At the PET-OMat-S (machine-learned potential) level, GdCoNi4 in Cmmm (under uniaxial strain of +1.5% in the [100] direction) shows a volume of 13.8 Å³ per atom.

According to DFT (r2SCAN), WP in Fm-3m has a density of 11.81 g/cm³, a mean distance to the nearest neighbour of 2.472 Å, a lattice constant a of 4.943 Å and a shortest distance from W to another atom of 2.472 Å. Measurements on WP (MnP type, Pnma) find a density of 12.06 g/cm³ (direct density measurement).

According to MACE-MPA-0 (machine-learned potential), HgZn3S4 in P3m1 (-1% biaxial strain in the (10-10) plane) has a volume of 21.5 Å³ per atom.

At the DFT-PBEsol level, BaZnOS in Cmcm (+1.2% biaxial strain parallel to (100)) shows a lattice constant a of 3.891 Å, a lattice constant b of 12.93 Å, a lattice constant c of 6.136 Å, a density of 5.395 g/cm³, a mean distance to the nearest neighbour of 2.281 Å and a shortest distance from S to its first shell of neighbours of 2.306 Å. In experiments on BaZnOS (Cmcm), a = 3.962, b = 12.854, c = 6.117 Å (240 K, diffraction, on the paper's own axes).

According to DFT (r2SCAN), cubic In2O3 has a volume of 13.2 Å³ per atom. As measured, it has a volume of 12.94 Å³/atom (diffraction).

At the hybrid DFT (HSE06) level, a sheet of TiSnTeSSe2 (remark: doubtful: the step to a band edge, which was taken from another method's bands, may not hold here) shows a theoretical band gap of 0.31 eV.

According to DFT-PBE, Au2BiAsO8 in C2 has an electron effective mass of 1.51 electron masses.

According to DFT-PBEsol, ZnGeN2 in R3m (+2% strain along [0001], no Poisson relaxation) has an energy relative to the unstrained cell of 4.222 meV/atom and a uniaxial stress, positive in tension of 6.018 GPa.

At the PET-OMat-S (machine-learned potential) level, In2GaAl3N6 in Cm (-0.75% biaxial strain parallel to (001)) shows an energy relative to the unstrained cell of 1.397 meV/atom and a mean in-plane stress, positive in tension of -2.366 GPa.

According to DFT-PBE, Ta3V in Cmmm has a density of states within about 0.2 eV of the Fermi level of 1.475 states/eV per atom and a mean Fermi velocity of 3.742 10⁵ m/s.

According to RPBE, Au2In2SnSb in P-4m2 has a volume of 27.0 Å³ per atom.

According to PBE+D3(BJ), HfZrSnS6 in P3m1 has a hole mass (harmonic mean over directions) of 0.708 m_e.

According to hybrid DFT (HSE06), a sheet of CdTiCl6 (+2.4% biaxial strain in its plane) has a theoretical band gap of 3.37 eV.

At the DFT (r2SCAN) level, Ba2CoIn2O6 in Cm shows a magnetic moment of 0.25 μB per atom.

According to DFT-PBE, Ba2SnTiO6 in Pmm2 (using the Pb2SnTiO6 cell parameters) has a lowest optical phonon at the zone centre (negative if imaginary) of 94.67 cm⁻¹ and a mean electronic relative permittivity of 4.677.

At the optB88-vdW level, ordered WS1.5Te0.5 in P3m1 (remark: doubtful: it includes the strain energy of another functional's geometry) shows a formation energy of -0.70 eV per atom.

At the DFT-PBE level, RuCoSi3 in P-4c2 shows a magnetic moment of 0.00 μB per atom.

At the PET-OMat-S+D3(BJ) (machine-learned potential) level, HfCl4 in C2/c shows a formation energy of -2.14 eV per atom. As measured, HfCl4 (P2/c) has a formation enthalpy of -237 kcal/mol, or -2.06 eV/atom (298 K).

At the DFT (r2SCAN) level, In2NSb in P-4m2 shows a density of 6.319 g/cm³, a mean distance to the nearest neighbour of 2.392 Å, a lattice constant a of 3.969 Å, a lattice constant c of 6.096 Å and a mean distance from the N site to its 4 nearest neighbours of 2.256 Å.

According to PET-OMat-S (machine-learned potential), Ni3Cu3Al2 in P-4m2 (-0.5% biaxial strain parallel to (110)) has a volume of 11.7 Å³ per atom.

According to DFT (LDA), FeCo2Ni in P4/mmm (remark: doubtful: it includes the strain energy of another functional's geometry) has a formation energy of 0.01 eV per atom.

At the DFT-PBE level, Ti3Co3GeSi2 in P-62m (+1.6% (0001) biaxial strain, out-of-plane dimension fixed) shows a density of states within about 0.2 eV of the Fermi level of 0.833 states/eV per atom, an energy relative to the unstrained cell of 7.033 meV/atom and a mean in-plane stress, positive in tension of 5.954 GPa.

At the HSEsol level, β-SbO2 shows a theoretical band gap of 3.32 eV. As measured, SbO2 (phase not stated) has an optical gap of 2.95 eV (UV spectroscopy).

At the DFT (r2SCAN) level, TiCuAl2 in P4/mmm (on the lattice of CoCuAl2) shows a density of states within about 0.2 eV of the Fermi level of 0.362 states/eV per atom and a mean Fermi velocity of 5.822 10⁵ m/s.